Calculated properties

r2SCAN predicts that Sc2WO5 (P21/c) has a volume of 11.0 Å³/atom.
r2SCAN predicts that Ga2RuO5 (P-1) has a volume of 11.2 Å³/atom.
r2SCAN predicts that LuAl3O6 (Iba2) has a volume of 10.4 Å³/atom.
r2SCAN predicts that WGa9 (C2/m) has a volume of 19.0 Å³/atom.
r2SCAN predicts that Au2RuO6 (P-1) has a volume of 16.4 Å³/atom.
r2SCAN+rVV10 gives SiSeF8 (P-3) a volume of 13.7 Å³/atom.
r2SCAN predicts that Ni2CuSi2 (Cmcm) has a volume of 11.6 Å³/atom.
PBEsol gives Mg3Hf2Ta2O2N6H2 (R-3m) a volume of 10.0 Å³/atom.
r2SCAN gives Cu3VO6 (P-1) a volume of 11.1 Å³/atom.
r2SCAN+rVV10 predicts that IrS2 (iridium disulphide) (Fd-3m) has a volume of 19.2 Å³/atom. Experiment gives IrS2 (Pnma) a volume of 16.54 Å³/atom (diffraction).
r2SCAN+rVV10 gives MgVN2 (P21/c) a volume of 12.3 Å³/atom.
r2SCAN+rVV10 gives Sc4As2S3 (C2) a volume of 20.9 Å³/atom.
HSE06 predicts that Hf2ON2 (R-3m) has a volume of 14.8 Å³/atom.
HSE06 predicts that LiRuO3 (R3c) has a volume of 9.6 Å³/atom.
r2SCAN predicts that Sr2Cu2IrO5 (Pnnm) has a volume of 14.0 Å³/atom.
r2SCAN+rVV10 gives Ca38Mn7Bi15N15 (P4/mmm) a volume of 21.9 Å³/atom.
r2SCAN+rVV10 predicts that NaInSe2 (I41/amd) has a volume of 23.7 Å³/atom. In experiments on NaInSe2 (R-3m), the volume is 23.79 Å³/atom (diffraction).
r2SCAN gives Ti7B3 (P21/m) a volume of 13.4 Å³/atom.
r2SCAN predicts that NaCdP (P63/mmc) has a volume of 22.6 Å³/atom.
r2SCAN gives Li4Be3O5 (C2) a volume of 7.5 Å³/atom.
r2SCAN predicts that Co2Ni3In (P-3m1) has a volume of 12.4 Å³/atom.
r2SCAN+rVV10 gives Au2IrWSe6 (Pm) a volume of 23.2 Å³/atom.
r2SCAN+rVV10 gives SrLa3SbSe4 (R3) a volume of 29.1 Å³/atom.
r2SCAN+rVV10 predicts that rock-salt cadmium(II) selenide has a volume of 22.6 Å³/atom. Experimentally, CdSe (P63mc) has a volume of 28.05 Å³/atom (diffraction).
r2SCAN predicts that Ca3Y2P4 (C2/c) has a volume of 25.3 Å³/atom.
r2SCAN gives KFeO2 (Fdd2) a volume of 15.7 Å³/atom. As measured, KFeO2 (Pbca) has a volume of 15.55 Å³/atom (diffraction).
r2SCAN predicts that K3NaNp2O6 (C2/m) has a volume of 16.6 Å³/atom.
r2SCAN+rVV10 predicts that Ba3IrO5 (C2/c) has a volume of 16.6 Å³/atom.
r2SCAN gives Ca3ScPS3 (P4/mmm) a volume of 21.9 Å³/atom.
r2SCAN+rVV10 gives MoGe (P4/mmm) (no spin) a volume of 15.1 Å³/atom.
r2SCAN gives Cu6Sn (P21/m) a volume of 13.3 Å³/atom.
r2SCAN+U gives CuTiO2 (C2/m) a volume of 11.7 Å³/atom.